RuAl2 (space group I4/mmm), under uniaxial strain of +0.5% in the [001] direction
functional: r2SCAN
volume: 13.7 Å3/atom

SnS2 (space group R-3m), biaxially strained by +1.5% in the (10-10) plane
functional: rev-vdW-DF2
volume: 23.6 Å3/atom

SnAg2SbBi2 (space group Cm)
functional: PBEsol
volume: 26.8 Å3/atom

Co2FePtNi4Pd4 (space group P1)
functional: HSE06
volume: 13.6 Å3/atom

C6H28N6S6Ge2 (space group P-1)
functional: LDA
remark: doubtful: the cell isn't fully relaxed
volume: 9.5 Å3/atom

MoSe2 (space group P-6m2)
functional: rev-vdW-DF2
volume: 22.4 Å3/atom

Li2HgGeS3Se (space group Cm)
functional: SevenNet-0 (machine-learned potential)
volume: 22.8 Å3/atom

TiVMo2O6 (space group R3), under uniaxial strain of -1% in the [0001] direction
functional: r2SCAN
volume: 10.5 Å3/atom

Mg3Zn3S4Se2 (space group P3m1), under uniaxial strain of -1% in the [1-100] direction
functional: HSE06
volume: 22.3 Å3/atom

CuPd2In2 (space group P-3m1)
functional: PBEsol
volume: 17.8 Å3/atom

Cd2CoPtN (space group P4/mmm)
functional: PBEsol
volume: 14.8 Å3/atom

C2H6Cd (space group P21/c)
functional: r2SCAN+D3(BJ)
volume: 10.0 Å3/atom
experiment: volume 11.16 Å³/atom (150 K, diffraction)

SrAu2 (space group P6/mmm)
functional: LAK
volume: 27.2 Å3/atom
experiment: SrAu2 (Imma): volume 24.15 Å³/atom (diffraction)

NbNiGe (space group Pnma), +1% biaxial strain in the (001) plane
functional: PET-MAD-S 1.6 (machine-learned potential)
volume: 14.3 Å3/atom

Y4PdCu2Zn (space group R-3m)
functional: vdW-DF-cx
volume: 20.5 Å3/atom

TiNb3CN3 (space group P3m1), -0.8% biaxial strain in the (0001) plane
functional: PET-OMAD-S (machine-learned potential)
volume: 10.4 Å3/atom

Pb3Te4 (space group C2/m)
functional: PBEsol
volume: 34.3 Å3/atom

antifluorite Li2Te
functional: r2SCAN
volume: 23.3 Å3/atom
experiment: volume 22.93 Å³/atom (diffraction)

ordered Zr0.25Ti0.75O2 (space group Cm)
functional: MACE-MPA-0 (machine-learned potential)
volume: 13.1 Å3/atom

ordered Nb0.5Ta1.5C (space group C2/m), biaxially strained by +3% in the (001) plane
functional: PBEsol
volume: 14.2 Å3/atom

Sc2FeAl4Sn2 (space group I4/mmm)
functional: LDA
volume: 18.1 Å3/atom

MnCo4Ge6 (space group I-42m)
functional: r2SCAN
volume: 14.4 Å3/atom

MnPt4CoNi3 (space group Imm2)
functional: MACE-MPA-0 (machine-learned potential)
volume: 13.6 Å3/atom

Fe2Pd4SeS3 (space group Cm)
functional: PBEsol
volume: 14.2 Å3/atom